DFT results

DFT (r2SCAN) run on Nb9Rb4O16 (space group C2/m, monoclinic) finished: density ρ = 5.81 g/cc, signed distance to the hull of all other phases (positive above) = 31 meV per atom, E_coh = 6.15 eV per atom, DOS at EF = 0.19 per eV per atom
DFT (r2SCAN) run on ZrAuGa (space group P63mc), neutral Ga vacancy, Ga-rich finished: ΔEf = 2.69 eV
RPBE run on Ni2Pd4AgAu3 (space group P4mm), (001) surface finished: ΔE_O (RPBE) = 2.30 eV, RPBE adsorption energy of OOH = 4.09 eV, DFT-RPBE adsorption energy of atomic oxygen minus that of OOH = -1.79 eV
DFT (r2SCAN) run on Zn2Al (space group I4/mmm) finished: density ρ = 5.85 g/cc, signed distance to the hull of all other phases (positive above) = 26 meV per atom, E_coh = 2.15 eV per atom, DOS at EF = 0.27 per eV per atom
r2SCAN+rVV10 run on KTlIn2Se4 (space group P4/mcc), (110) surface finished: VBM depth below vacuum = 4.43 eV
DFT (r2SCAN) run on Al2Zn2Pt2Mn (space group R-3m, rhombohedral) finished: incompressibility = 143 GPa
DFT (r2SCAN) run on Os2CsAs2 (space group I4/mmm, tetragonal), face: (0 0 1) finished: area-averaged γ of the equilibrium crystal shape (ECS) = 0.61 J m-2, fraction of the Wulff shape covered by the predominant {hkl} family = 54 %, Wulff shape flatness = 2.79, Wulff shape elongation = 1, Wadell sphericity of the Wulff polyhedron = 0.78, energy of formation for a particle 5 nanometres in size = -0.067 eV per atom
DFT (r2SCAN) run on NiCo3Si4 (space group P21, monoclinic) finished: formation enthalpy = -0.47 eV per atom
hybrid DFT (HSE06) run on chalcopyrite MgSiN2 (space group I-42d) finished: calculated smallest valence-to-conduction band separation at the same k-point = 4.96 eV [lab value: MgSiN2 (Pna21): smallest direct gap = 6.35 eV (film, optical transmittance)]
DFT (r2SCAN) run on GdDy3Ni4 (space group Pm), (012) surface finished: surface energy = 1.21 J m-2
r2SCAN+rVV10 run on SbAs3O6 (space group P4332, cubic) finished: formation enthalpy = -1.33 eV per atom
DFT (r2SCAN) run on GaBiO3 (space group I4/m, tetragonal) finished: density ρ = 7.70 g/cc, signed distance to the hull of all other phases (positive above) = 35 meV per atom, E_coh = 4.39 eV per atom
hybrid DFT (HSE06) run on Mo2K6O9 (space group P-3m1, trigonal) finished: calculated bandgap energy = 2.83 eV
DFT (r2SCAN) run on Re4V3N5 (space group P-6m2, hexagonal), (10-12) facet finished: surface energy = 3.10 J m-2
DFT (r2SCAN) run on LaAs2P3 (space group P21/m, monoclinic) finished: formation enthalpy = -0.65 eV per atom
DFT (r2SCAN) run on Mo3NbB4 (space group Cm, monoclinic), H at an interstitial site (H_i) finished: single-atom hydrogen binding energy in the host = -1.13 eV, volume change on inserting one H atom = 2.6 Å^3, M_tot(host cell + one H atom) − M_tot(host cell) = 0.00 Bohr magnetons